First-principles data

## Sn₂Ge₅Si (space group P3m1), uniaxial strain ∥ [0001]: -1.5%
GFN1-xTB (tight binding) results
remark: without LO-TO splitting
top zone-centre optical mode: 382 cm-1

## NiWO4 (space group P2/c), -3% biaxial strain in the (100) plane
HSE results
remark: not the ground state; without LO-TO splitting
top zone-centre optical mode: 926 cm-1
experimental value: unstrained NiWO4 (wolframite, monoclinic P2/c): highest zone-centre phonon = 890 cm⁻¹ (powder, Raman spectroscopy)

## Sn₂NiRuNb₂ (space group I4̄2d)
MACE-MPA-0 (machine-learned potential) results
remark: without LO-TO splitting
top zone-centre optical mode: 238 cm-1

## NiCuAg₈ (space group Cmmm), (001) biaxial strain, ε = -3%
EAM (force field) results
remark: without LO-TO splitting
top zone-centre optical mode: 208 cm-1

## CuF3 (space group R-3c), +2.4% biaxial strain in the (10-10) plane, other dimensions held
WC results
remark: doubtful: the pseudopotential, basis or grid may have caused an error; without LO-TO splitting
top zone-centre optical mode: 535 cm-1

## CdMnIn₂F₆ (space group Fm3̄m), at the lattice parameters of In₂MnZnF₆
r²SCAN results
remark: without LO-TO splitting
top zone-centre optical mode: 556 cm-1

## Lu4S3O4 (space group Amm2)
GGA-PBEsol results
remark: without LO-TO splitting
top zone-centre optical mode: 574 cm-1

## AgHS (space group Aem2), -0.75% biaxial strain in the (100) plane
HSE06+D3 results
remark: without LO-TO splitting
top zone-centre optical mode: 2561 cm-1

## HgCd₇Te₈ (space group P3m1)
PET-MAD-S 1.6 (machine-learned potential) results
remark: without LO-TO splitting
top zone-centre optical mode: 158 cm-1

## Ga₄P₂AsSb (space group P3m1), at the lattice parameters of Al₄P₂AsSb
PET-OMat-S (machine-learned potential) results
remark: without LO-TO splitting
top zone-centre optical mode: 340 cm-1

## 2H-ScCuO2 (space group P63/mmc)
PBEsol+U results
remark: without LO-TO splitting
top zone-centre optical mode: 732 cm-1

## TaAs (space group I4₁md), uniaxial strain ∥ [001]: +1%
AM05 results
remark: without LO-TO splitting
top zone-centre optical mode: 259 cm-1
experimental value: unstrained TaAs (non-centrosymmetric body-centred tetragonal, I41md): highest zone-centre phonon = 260.9 cm⁻¹ (single crystal, 300 K, polarized Raman scattering)

## CdPb₂I₆ (space group P3̄1m), P = 3 GPa
HSE06+D3 results
remark: without LO-TO splitting
top zone-centre optical mode: 130 cm-1

## VSeBr (space group P2₁/m), P = 6 GPa
rVV10 results
remark: doubtful: it relaxed to a cell whose proportions differ from the given one's by over 8%; without LO-TO splitting
top zone-centre optical mode: 373 cm-1

## AuCa₂B (space group R3m)
SevenNet-l3i5 (machine-learned potential) results
remark: without LO-TO splitting
top zone-centre optical mode: 332 cm-1

## RbB₂NbO₆ (space group R3̄)
N12 results
remark: without LO-TO splitting
top zone-centre optical mode: 1243 cm-1